Calculated properties

TiIr3 in R-3m by DFT (PBEsol) -> incompressibility 329 GPa
silicon disulfide in Fdd2 by DFT (r2SCAN) (remark: doubtful: two programs disagree under PBEsol) -> unit-cell parameter a 10.79 Å, cell length c 7.787 Å
KMgBiCl6 in P312 by PET-MAD-S 1.6 (machine-learned potential) -> G_Hill 7.05 GPa, Young's modulus (Voigt–Reuss–Hill average) 18.53 GPa, elastic modulus C11 37.06 GPa, elastic modulus C12 20.46 GPa, elastic modulus C13 11.21 GPa, elastic modulus C33 14.53 GPa
Be2Zn3Se4Te in R3m by PET-MAD-S 1.6 (machine-learned potential) -> incompressibility 61 GPa
CaYZn2Ga4 in Amm2 by PET-OMat-S (machine-learned potential) -> incompressibility 60 GPa
K2CdCl4 in C2/m by DFT (r2SCAN) -> highest zone-center phonon frequency of the computed cell 238.6 cm⁻¹
LaCuSi2 in R-3m by DFT (r2SCAN) -> density 5.669 g/cc, average nearest-neighbour interatomic distance 2.586 Å, unit-cell parameter a 4.030 Å, cell length c 16.16 Å, mean bond length between the Cu site and its 6 nearest neighbours 2.416 Å
TaAu5 in C2/m, +3% biaxial strain in the (001) plane by CHGNet 0.3.0 (machine-learned potential) (remark: without LO-TO splitting) -> top zone-centre optical mode 126 cm⁻¹
Ti3Bi in Pm-3n by WC -> electronic density of states near the Fermi level (within about 0.2 eV) 1.788 states/eV per atom
WRu2Co in P4/mmm by TM -> enthalpy of formation 0.00 eV/atom
GeTiO3 in P2_1/m by hybrid DFT (HSE06) -> calculated band-gap energy 3.41 eV
CuSbAs2 in I-42d by MACE-MPA-0 (machine-learned potential) -> cell volume per atom 24.8 Å³/atom
KBa2PO in P4/mmm by hybrid DFT (HSE06) -> density 4.285 g/cc, average nearest-neighbour interatomic distance 2.790 Å, unit-cell parameter a 5.268 Å, cell length c 5.037 Å, mean bond length between the P site and its 12 nearest neighbours 3.671 Å
platinum monogermanide in P2_13 by SevenNet-0 (machine-learned potential) -> cell volume per atom 16.7 Å³/atom [observed: PtGe (Pnma): volume 16.14 Å³/atom (diffraction)]
ordered SrMgPdSn1.5Ge0.5 in C2 by PET-OMat-S (machine-learned potential) -> G_Hill 23.02 GPa, Young's modulus (Voigt–Reuss–Hill average) 60.08 GPa, highest zone-center phonon frequency of the computed cell 276.9 cm⁻¹, excess enthalpy over a mechanical mixture of I-4m2 SrMgPdGe2 and I-4m2 SrMgPdSn2 -0.544 meV atom⁻¹, isotropic Poisson ratio (VRH) 0.305, v_L (polycrystal) 3.744 km s⁻¹
ordered In0.4Al0.6N in R-3m, at 2.5 GPa by DFT (r2SCAN) -> cell volume per atom 9.9 Å³/atom
Cu2CdTiS2Se2 in Fmm2 by SevenNet-l3i5 (machine-learned potential) -> enthalpy of formation -0.63 eV/atom
AgHgAlTe3 in Cm by PET-OMat-S+D3(BJ) (machine-learned potential) -> wavenumber of the lowest-lying optical phonon at the Brillouin zone centre (negative if imaginary) 18.44 cm⁻¹
CaF2-type platinum dialuminide, +2.4% uniaxial strain along [111] by hybrid DFT (HSE06) (remark: without LO-TO splitting) -> top zone-centre optical mode 292 cm⁻¹
MgCd2ZnSO3 in Pm, +0.8% uniaxial strain along [010] by r²SCAN+rVV10 -> cell volume per atom 15.6 Å³/atom
NiAg2Cu3 in P2/m by DFT (r2SCAN) -> unit-cell parameter a 4.454 Å, b 2.737 Å, cell length c 6.553 Å, density 9.741 g/cc, average nearest-neighbour interatomic distance 2.527 Å, lattice angle β of the conventional cell 96.99 degrees
AgCuCo2O4 in P-6m2 by hybrid DFT (HSE06) -> calculated lowest direct bandgap 3.101 eV
WZnAl2 in I-4m2, +2% biaxial strain in the (001) plane, other dimensions held by WC+SOC -> electronic density of states near the Fermi level (within about 0.2 eV) 0.139 states/eV per atom
InAlO3 in R32 by PET-MAD-S 1.6+D3(BJ) (machine-learned potential) -> G_Hill 100.3 GPa, Young's modulus (Voigt–Reuss–Hill average) 259.8 GPa, elastic modulus C11 382.2 GPa, elastic modulus C12 175.7 GPa, elastic modulus C13 123.3 GPa, elastic modulus C33 314.9 GPa
Li2LuYSe4 in P2/m, on the lattice of Li2LaYSe4 by DD-PBE0 -> calculated band-gap energy 2.83 eV
hexagonal mercuric oxide, +2.4% uniaxial strain along [0001] by DFT (LDA) -> cell volume per atom 15.4 Å³/atom [observed: unstrained HgO (Imm2): volume 16.13 Å³/atom (diffraction)]
K2TlVSe4 in I-42m, at 1.5 GPa by DFT (r2SCAN) -> relative volume change -6.462 %
γ-H4NBr in P4/nmm, +1.5% uniaxial strain along [100] by PET-OMAD-S+D3(BJ) (machine-learned potential) -> strain energy 0.186 meV atom⁻¹, tension-positive uniaxial stress 0.352 GPa
HgSbP in Cm by rVV10 (remark: doubtful: it relaxed to a cell whose proportions differ from the given one's by over 8%) -> wavenumber of the lowest-lying optical phonon at the Brillouin zone centre (negative if imaginary) 26.76 cm⁻¹
Hf3S3SeTe2 in P31m by optB88-vdW (remark: without LO-TO splitting) -> top zone-centre optical mode 283 cm⁻¹
Pt4Pd5Au3 in Cm by DFT (r2SCAN) -> average bond length from Pd to its 12 closest atoms 2.803 Å, average bond length from Au to its 12 closest atoms 2.811 Å
Ca4Sn6AlZn in P1 by PET-OMat-S (machine-learned potential) -> cell volume per atom 27.0 Å³/atom